Simulation summary

Crystal & Symmetry & System & Method & Remark & Result & measured \\
\hline
polar orthorhombic ZrO$_{2}$ (space group 29) with cation-site Y at 6.25% and compensating O vacancies on 1.56% of the O sublattice & - & (111) film at 0% biaxial strain, one quasi-random Zr30Y2O63 cell & LDA & not checked against measurements & a lattice parameter 5.215 angstrom; b 5.033 angstrom; c-axis lattice constant 5.066 angstrom & - \\
Mg and Hf co-doped wurtzite AlN (8.33% and 8.33% of cation sites, respectively) & - & (0001) film at +1% biaxial strain, one quasi-random Al40Mg4Hf4N48 cell & r2SCAN+rVV10 & not checked against measurements & a lattice parameter 3.203 angstrom; c-axis lattice constant 4.959 angstrom & - \\
rocksalt Al$_{0.67}$Sc$_{0.33}$N co-doped with 8.33% Ca on the cation sublattice and 8.33% O on the anion sublattice & - & stress-free, one quasi-random Al28Sc16Ca4N44O4 cell & GGA-PBEsol & not checked against measurements & a lattice parameter 4.283 angstrom & - \\
Heusler PbPd$_{2}$Y & - & - & r²SCAN & the lattice has imaginary phonons at 295 K in one or more functionals & unit-cell parameter a 6.843 angstrom & a = 6.786 Å (powder X-ray diffraction) \\
rutile TiO2 & - & (101) film clamped to the lattice of MoO2, space group P1, the ideal rutile cell's axes & LDA & not checked against measurements & unit cell parameter a 4.595 angstrom; lattice constant b 4.814 angstrom; c lattice parameter 2.891 angstrom; cell volume divided by the number of formula units 31.93 Å³; largest cell-angle deviation Δθ$_{max}$ from 90° 2.8 degrees & - \\
sphalerite-structure GaN:Yb (25 at.% of cations) & - & stress-free, one quasi-random Ga36Yb12N48 cell & r2SCAN+rVV10 & not checked against measurements & a lattice parameter 4.650 angstrom & - \\
B-doped layered hexagonal Al$_{0.67}$Sc$_{0.33}$N (8.33% of cation sites, layers held flat) & - & clamped to the wurtzite phase's (0001) plane at 0% biaxial strain, one quasi-random Al28Sc16B4N48 cell & r2SCAN+rVV10 & not checked against measurements & a lattice parameter 3.245 angstrom; c-axis lattice constant 4.603 angstrom & - \\
rocksalt-structured Al$_{0.75}$Sc$_{0.25}$N with substitutional Hf (18.8% of cation sites) and charge-compensating cation vacancies (6.25% of cation sites) & - & stress-free, one quasi-random Al24Sc12Hf9N48 cell & GGA-PBEsol & not checked against measurements & a lattice parameter 4.288 angstrom & - \\
wurtzite-structure Al$_{0.67}$Sc$_{0.33}$N with 4.17% of its cation sites occupied by Y & - & stress-free, one quasi-random Al30Sc16Y2N48 cell & HSE06 & not checked against measurements & a lattice parameter 3.297 angstrom; c-axis lattice constant 5.002 angstrom & - \\
YZn3 & Pnma & axes b < a < c & r²SCAN & - & unit-cell parameter a 6.634 angstrom; lattice constant b 4.344 angstrom; c lattice constant 10.012 angstrom & a = 6.69, b = 4.405, c = 10.111 Å (diffraction, on the paper's own axes) \\
rutile TiO2 & - & (100) film strained 25% of the way to the lattice of WO2, space group Pnnm, the ideal rutile cell's axes & LDA & not checked against measurements & unit cell parameter a 4.531 angstrom; lattice constant b 4.629 angstrom; c lattice parameter 2.878 angstrom; cell volume divided by the number of formula units 30.18 Å³ & - \\
HfSn & P2$_{1}$3, No. 198 & - & r²SCAN & the lattice has imaginary phonons at 295 K in one or more functionals & unit-cell parameter a 5.643 angstrom & a = 5.594 Å (FeSi type (B20)) \\
Ca and Zr co-doped wurtzite AlN (4.17% and 4.17% of cation sites, respectively) & - & stress-free, one quasi-random Al44Ca2Zr2N48 cell & HSE06 & not checked against measurements & a lattice parameter 3.157 angstrom; c-axis lattice constant 5.002 angstrom & - \\
polar orthorhombic Hf$_{0.5}$Zr$_{0.5}$O$_{2}$ (space group 29) with cation-site Zn at 9.38% and compensating O vacancies on 4.69% of the O sublattice & - & stress-free, one quasi-random Zr15Hf14Zn3O61 cell & r2SCAN+rVV10 & not checked against measurements & a lattice parameter 5.206 angstrom; b 5.041 angstrom; c-axis lattice constant 5.073 angstrom & - \\
ZrO$_{2}$ in the polar orthorhombic phase (space group Pca2_1, No. 29) with uncompensated V_O on 4.69% of O sites & - & stress-free, Zr32O61 cell & GGA-PBEsol & not checked against measurements & a lattice parameter 5.254 angstrom; b 5.053 angstrom; c-axis lattice constant 5.038 angstrom & - \\
polar orthorhombic Hf$_{0.5}$Zr$_{0.5}$O$_{2}$ (space group 29) with cation-site Mg at 3.12% and compensating O vacancies on 1.56% of the O sublattice & - & (111) film at -2% biaxial strain, one quasi-random Zr16Hf15MgO63 cell & r2SCAN+rVV10 & not checked against measurements & a lattice parameter 5.196 angstrom; b 5.013 angstrom; c-axis lattice constant 5.042 angstrom & - \\
Mg and Zr co-doped wurtzite Al$_{0.75}$Sc$_{0.25}$N (8.33% and 8.33% of cation sites, respectively) & - & stress-free, one quasi-random Al28Sc12Zr4Mg4N48 cell & r2SCAN+rVV10 & not checked against measurements & a lattice parameter 3.301 angstrom; c-axis lattice constant 4.995 angstrom & - \\
halite-type Ga$_{0.75}$Sc$_{0.25}$N with aluminum replacing 16.7% of the host cations & - & stress-free, one quasi-random Ga28Sc12Al8N48 cell & r²SCAN & - & a lattice parameter 4.272 angstrom & - \\
(Li, In) co-doped layered hexagonal ZnO with 8.33% Li and 8.33% In on the cation sites, layers held flat & - & stress-free, one quasi-random Zn40Li4In4O48 cell & GGA-PBEsol & not checked against measurements & a lattice parameter 3.435 angstrom; c-axis lattice constant 4.503 angstrom & - \\
Mg and Hf co-doped wurtzite Al$_{0.67}$Sc$_{0.33}$N (4.17% and 4.17% of cation sites, respectively) & - & stress-free, one quasi-random Al28Sc16Hf2Mg2N48 cell & r²SCAN & not checked against measurements & a lattice parameter 3.299 angstrom; c-axis lattice constant 5.017 angstrom & - \\
Pd3S & Cmcm & axes b < c < a & r²SCAN & - & unit-cell parameter a 7.360 angstrom; lattice constant b 5.351 angstrom; c lattice constant 6.410 angstrom & - \\
Al$_{2}$CaGa$_{2}$ & I4/mmm, No. 139 & - & r²SCAN & - & unit-cell parameter a 4.242 angstrom; c lattice constant 10.957 angstrom & a = 4.278, c = 11.015 Å (diffraction) \\
rock salt AlN with Zn on 4.17% of the cation sites and Si on 4.17% of the cation sites & - & stress-free, one quasi-random Al44Zn2Si2N48 cell & r2SCAN+rVV10 & not checked against measurements & a lattice parameter 4.040 angstrom & - \\
CuBe2 & Fd-3m & - & GGA-PBEsol & - & unit-cell parameter a 5.9393 angstrom & a = 5.952 Å (MgCu2 type, Cu-rich) \\
wurtzite Al0.75Sc0.25N with Y on 16.7% of the cation sites & - & (0001) film at +2% biaxial strain, one quasi-random Al28Sc12Y8N48 cell & LDA & not checked against measurements & a lattice parameter 3.401 angstrom; c-axis lattice constant 4.811 angstrom & - \\
a (001) superlattice of rutile TiO2 and HfO2 & - & 1 and 1 cation planes in turn, stress-free, space group Cmm2, the ideal rutile cell's axes a ≤ b & GGA-PBEsol & not checked against measurements; its symmetry isn't settled & unit cell parameter a 4.706 angstrom; lattice constant b 4.706 angstrom; c lattice parameter 3.125 angstrom; cell volume divided by the number of formula units 34.58 Å³; largest cell-angle deviation Δθ$_{max}$ from 90° 1.3 degrees & - \\
the 180° domain wall on (11-20) in wurtzite Al0.583Mg0.208Hf0.208N & - & the armchair inversion boundary, one random arrangement of 240 sites & r2SCAN+rVV10 & - & monodomain lattice parameter a 3.275 angstrom; single-domain lattice parameter c 5.019 angstrom & - \\
wurtzite-structure GaN with 16.7% of its cation sites occupied by Gd & - & (0001) film at -1% biaxial strain, one quasi-random Ga40Gd8N48 cell & r²SCAN & not checked against measurements & a lattice parameter 3.265 angstrom; c-axis lattice constant 5.320 angstrom & - \\
wurtzite-structure Al$_{0.83}$Sc$_{0.17}$N with 12.5% of its cation sites occupied by Y & - & stress-free, one quasi-random Al34Sc8Y6N48 cell & LDA & not checked against measurements & a lattice parameter 3.260 angstrom; c-axis lattice constant 4.983 angstrom & - \\
CsCl-type osmium monosilicide & - & - & GGA-PBEsol & - & unit-cell parameter a 2.9343 angstrom & a = 2.963 Å (CsCl type) \\
perovskite-phase CaTiO$_{3}$ with Zr occupying 7 of the Ti sites in 8 formula units & - & one quasi-random cell, stress-free, space group P-1, pseudocubic axes a ≤ b ≤ c & r2SCAN+rVV10 & not checked against measurements & unit cell parameter a 3.971 angstrom; lattice constant b 3.980 angstrom; c lattice parameter 3.981 angstrom; cell volume divided by the number of formula units 62.90 Å³; average cation–anion–cation bond angle between linked octahedra 145.9 degrees; largest cell-angle deviation Δθ$_{max}$ from 90° 1.9 degrees & - \\
rock-salt MgO with 3 Be for Mg in 16 formula units & - & lowest arrangement found, stress-free, space group Cm, pseudocubic axes a ≤ b ≤ c & r2SCAN+rVV10 & not checked against measurements & unit cell parameter a 4.167 angstrom; lattice constant b 4.171 angstrom; c lattice parameter 4.171 angstrom; cell volume divided by the number of formula units 18.12 Å³; largest cell-angle deviation Δθ$_{max}$ from 90° 0.6 degrees & - \\